First-principles data

compound  space group  system  functional  remark  volume [Å³/atom]  experiment
WTa2Mo3  Cmm2, No. 35  -  SOGGA  -  16.0  -
Ti2N2O  I4/mmm, No. 139  -  DFT-r2SCAN  -  14.2  -
CsCoS2  Immm, No. 71  -  MACE-MPA-0 (machine-learned potential)  doubtful: it relaxed to a cell whose proportions differ from the given one's by over 8%  28.1  -
SrCo2P2  P3221, No. 154  -  DFT-PBEsol  -  15.7  SrCo2P2 (I4/mmm): volume = 16.71 Å³/atom (diffraction)
V2CP2  C2/m, No. 12  -  DFT (LDA)  -  11.1  -
V2Co3Ni  Cmmm, No. 65  at 5 GPa  DFT-r2SCAN  -  10.7  -
AgInSe2O8  C2/m  -  PET-MAD-S 1.6 (machine-learned potential)  -  14.6  -
I2Br  C2, No. 5  under uniaxial strain of +3% in the [010] direction  DFT (LDA)  -  35.8  -
Ba3Ti2O7  Fmm2, No. 42  under uniaxial strain of -0.75% in the [010] direction  DFT-PBEsol  -  14.0  -
AgMg2Ga  R3m, No. 160  -  DFT-PBEsol  -  18.5  -
Hf3Nb5Ru4  I4/mmm, No. 139  -  DFT-PBEsol  -  16.9  -
HfTiMnNi  P4mm, No. 99  -  DFT-PBEsol  -  14.1  -
TiPdNiAl  F-43m, No. 216  -  M06-SX  -  13.8  -
LiZn2GaS4  I-42m, No. 121  at 10 GPa  r2SCAN0  -  17.4  -
Al6BAs7  R3m, No. 160  -  DFT-r2SCAN  -  21.7  -
Ni4AuGa3  P4/mmm, No. 123  -  r2SCAN+rVV10  -  12.3  -